Q: What does DFT-PBE give for HfCdZnGeO6 (R3) (+0.75% biaxial strain in the (0001) plane)?
A: The calculated band gap is 2.27 eV.

Task: estimate the DFT-PBEsol result for Zr3Ge3N8 (R3).
Answer: calculated band gap 2.22 eV

Q: What does HSE06@PBE give for GaB3N2As2 (Pmm2)?
A: The calculated band gap is 0.72 eV.

Task: estimate the DFT (LDA) result for ZrSn3C4 (zirconium tin carbide) (P-43m) (+0.5% uniaxial strain along [001]).
Answer: calculated band gap 1.57 eV

Q: What does PBE0+D3(BJ)-ATM give for BaSrTi2O6 (barium strontium titanium oxide) (Pm)?
A: The calculated band gap is 4.51 eV.
As measured, Ba0.5Sr0.5TiO3 (alloy, Pm-3m) has an optical gap of 3.05 eV (film, spin-coated at 5500 rpm on Si, annealed at 850 C, Tauc plot from reflectance).

Task: estimate the hybrid DFT (HSE06) result for Pb2ZrTiO6 (lead zirconium titanium oxide) (Pmm2) (+1% biaxial strain in the (100) plane).
Answer: calculated band gap 3.43 eV

Q: What does DFT (r2SCAN) give for AlPS4 (P-42c) (+2.4% biaxial strain in the (001) plane, other dimensions held)?
A: The calculated band gap is 2.92 eV.

Task: estimate the hybrid DFT (HSE06) result for LaYAl2O6 (lanthanum yttrium aluminum oxide) (P3m1).
Answer: calculated band gap 4.09 eV

Task: estimate the DFT-PBEsol result for AlB3As4 (P-43m).
Answer: calculated band gap 0.78 eV

Task: estimate the DFT-PBEsol result for the Na-La-Cu compound NaLaCu10 (P6/mmm) (on the lattice of NaLaPd10).
Answer: calculated band gap 0.00 eV

Task: estimate the RPBE result for BiSb (P2/m).
Answer: calculated band gap 0.00 eV

Task: estimate the DFT-PBEsol result for Ga2InN3 (gallium indium nitride) (Immm).
Answer: calculated band gap 0.19 eV

Q: What does DFT (LDA) give for Sn3SSe5 (P3m1) (+1% biaxial strain in the (0001) plane)?
A: The calculated band gap is 0.25 eV.
As measured, unstrained Sn3SSe5 (alloy, P-3m1) has an optical gap of 1.41 eV (300 K, piezoreflectance).

Q: What does WC give for L10 PtFe (-0.8% biaxial strain in the (001) plane)?
A: The calculated band gap is 0.00 eV.

Task: estimate the DFT (r2SCAN) result for Ag2PdPbO4 (silver palladium lead oxide) (I-4m2) (at 3 GPa).
Answer: calculated band gap 0.00 eV

Q: What does DFT (LDA) give for orthorhombic NaOH (-3% uniaxial strain along [010])?
A: The calculated band gap is 2.72 eV.